[DFT (PBEsol)] CuPt-ordered InGaAs2 (#160): cell volume per atom = 25.5 A^3/atom
[HSE06@PBE] CdCl2 (#166): calculated electronic band gap = 4.71 eV; vs measured: band gap = 6.4 eV (single crystal, near-normal-incidence reflectance)
[DFT (PBE)] AlAs, thin film exposing the (110) face, approx. thickness 14 Å, P instead of the outermost As: ionization potential = 5.43 eV
[r2SCAN meta-GGA] Ga2Al3InP4As2 (#8) (remark: doubtful): m_e* = 0.36 m_0
[GFN1-xTB (tight binding)] Si3Ge (#115): VRH shear modulus G = 42.81 GPa, Hill-averaged Young's modulus = 109.2 GPa, mixing energy relative to Si and Ge in the Fd-3m structure = -71.55 meV atom⁻¹, Poisson's ratio (Voigt–Reuss–Hill average) = 0.275, longitudinal acoustic velocity (polycrystalline average) = 6.915 km/s, aggregate shear-wave velocity V_S = 3.850 km/s
[DFT (PBE)] Sn2Si4C5Ge (#156), neutral V(Si) (site 1 of 4), 36-atom host supercell: electronic DOS in a window of about ±0.4 eV centered on the Fermi energy = 0.115 states/eV per atom
[Tersoff (force field)] Si (#96): cell volume per atom = 19.1 A^3/atom; vs measured: Si (Fd-3m): volume = 20.02 Å³/atom (diffraction)
[LAK] Fe3Co2Ni (P4/mmm): electronic DOS in a window of about ±0.4 eV centered on the Fermi energy = 0.679 states/eV per atom, spin polarisation of the electronic states near the Fermi level = -62.06 %, maximum local spin moment = 3.158 μB
[PET-OMat-S (machine-learned potential)] ScAlN2 (#123): frequency of the highest optical mode at Γ in the computed cell = 629.1 1/cm, mixing energy relative to ScN and AlN in the Fm-3m structure = 188.7 meV atom⁻¹
[PBE+D3(BJ)] InAlS3 (#161): calculated maximum gap around the Fermi energy = 1.323 eV, calculated energy gap between occupied and unoccupied states = 1.323 eV
[revPBE] cubic SrTaO3: cell volume per atom = 13.6 A^3/atom
[MACE-MPA-0 (machine-learned potential)] Sn4S5Te2Se (Cm): VRH shear modulus G = 18.82 GPa, Hill-averaged Young's modulus = 47.21 GPa, frequency of the highest optical mode at Γ in the computed cell = 284.1 1/cm, mixing energy relative to Sn4S5Se3 and Sn4S5Te3 in the R3m structure = 2.403 meV atom⁻¹, Poisson's ratio (Voigt–Reuss–Hill average) = 0.254, longitudinal acoustic velocity (polycrystalline average) = 3.397 km/s